Computed values

r2SCAN meta-GGA gives Fe2Ni(110) (#67) (film thickness 4.6 Å) (remark: doubtful: the cells may differ in a second way, such as a distortion that only some of them made, so their differences needn't come from the stated change) a vacuum work function of 4.4 eV.
DFT-LDA predicts that InLi5Tl(11-20) (#160) (film thickness 9.1 Å) has a vacuum work function of 3.7 eV.
r2SCAN meta-GGA predicts that BiGaIrNi(100) (#31) (film thickness 7.8 Å) has a vacuum work function of 4.3 eV.
DFT (PBEsol) gives a (110) slab of BeOs2Si (around 8 Å in thickness, indices relative to the ordered structure's axes) a vacuum work function of 5.1 eV.
PBE+D3(BJ) gives the (010) surface of Ba2AlSb (Amm2) (7.9 Å film) a vacuum work function of 2.9 eV.
r2SCAN meta-GGA gives B4Fe(010) (#58) (film thickness 5.3 Å) (remark: doubtful) a vacuum work function of 5.7 eV.
optB88-vdW gives a sheet of Nb2CS2 (R-3m) (3 layers) (remark: doubtful) a vacuum work function of 5.9 eV.
DFT (PBE) gives CoSn2(101) (#140) (film thickness 10.2 Å) a vacuum work function of 4.3 eV.
DFT (PBE) gives a (110) slab of AlGaN2 (approximately 10 Å thick, {100} in cubic notation, with indium replacing the outermost aluminum) a vacuum work function of 3.1 eV.
Measurements on NbSe2 (P63/mmc) find a work function of 5.9 eV. PBE+D3(BJ) gives a sheet of 1T-NbSe2 (P-3m1) (2 layers) a vacuum work function of 5.0 eV.
DFT-LDA predicts that monoclinic CoGe(100) (film thickness 5.6 Å) has a vacuum work function of 4.8 eV.
rev-vdW-DF2 gives an ultrathin sheet of HfNbSe2Te2 (#10) (1L) a vacuum work function of 4.9 eV.
DFT (PBE) gives an ultrathin sheet of NbS4Ta a vacuum work function of 5.2 eV.
DFT (PBEsol) predicts that Al3CoCu(11-20) (#156) (film thickness 6.1 Å) has a vacuum work function of 4.7 eV.
DFT-LDA predicts that Al2CuRu(110) (#123) (film thickness 8.6 Å) has a vacuum work function of 4.9 eV.
rev-vdW-DF2 predicts that an ultrathin sheet of BiClNb (#156) (2-layer-thick film) has a vacuum work function of 4.1 eV.